pyrochlore FeF3 was studied in r2SCAN+U, where its bulk modulus equals 59 GPa. In the lab, FeF3 (R-3c) shows a bulk modulus of 14 GPa (time-of-flight neutron powder diffraction to 8.28 GPa).